DFT results

| compound | space group | system | theory | result | experiment |
|---|---|---|---|---|---|
| trigonal NiPtSn2 | No. 164 | constrained to the NiPtBi2 lattice | HSEsol | density of states within about 0.2 eV of the Fermi level 0.363 states/eV per atom; mean Fermi velocity 10.58 10⁵ m/s | - |
| Hf2TiSe6 | R-3 | -3% biaxial strain in the (0001) plane | DFT (LDA) | density of states within about 0.2 eV of the Fermi level 0.213 states/eV per atom | - |
| gamma-molybdenum monocarbide | No. 187 | under biaxial strain of +3% in the (10-10) plane | v2-sregTM | density of states within about 0.2 eV of the Fermi level 0.221 states/eV per atom; mean Fermi velocity 5.179 10⁵ m/s | - |
| rhombohedral Ca2NiRh3 | No. 166 | - | DFT-HSE06 | density of states within about 0.2 eV of the Fermi level 0.569 states/eV per atom | - |
| tetragonal CrO4Pb2 | No. 139 | - | DFT (LDA) | density of states within about 0.2 eV of the Fermi level 0.410 states/eV per atom; spin polarisation near the Fermi level 90.80 %; largest spin moment on one atom 1.769 μB | - |
| trigonal CSiSn | No. 164 | constrained to the GeSiC lattice | DFT-HSE06 | density of states within about 0.2 eV of the Fermi level 0.042 states/eV per atom | - |
| tetragonal CaGeIr2Ti | No. 119 | - | revTPSS | density of states within about 0.2 eV of the Fermi level 0.652 states/eV per atom | - |
| tetragonal CaGaLa2 | No. 99 | - | HISS | density of states within about 0.2 eV of the Fermi level 0.590 states/eV per atom; mean Fermi velocity 2.925 10⁵ m/s | - |
| tetragonal MoPt3 | No. 139 | - | DFT-PBEsol | density of states within about 0.2 eV of the Fermi level 0.771 states/eV per atom; mean Fermi velocity 4.288 10⁵ m/s | - |
| hexagonal close-packed nickel | - | sheared by +4.5% between the [1-100] and [11-20] axes | HSE12 | density of states within about 0.2 eV of the Fermi level 0.277 states/eV per atom; spin polarisation near the Fermi level -20.32 %; largest spin moment on one atom 1.000 μB; energy relative to the unstrained cell 2.296 meV/atom; shear stress 0.757 GPa | unstrained Ni (Fm-3m): ordered moment 0.62 μB (for Ni, neutron scattering) |
| PtCu3 | C2/m | - | DFT (LDA) | density of states within about 0.2 eV of the Fermi level 0.357 states/eV per atom; mean Fermi velocity 6.809 10⁵ m/s | - |
| WP | P63/mmc | started as wurtzite | rSCAN | density of states within about 0.2 eV of the Fermi level 0.901 states/eV per atom; mean Fermi velocity 4.351 10⁵ m/s | - |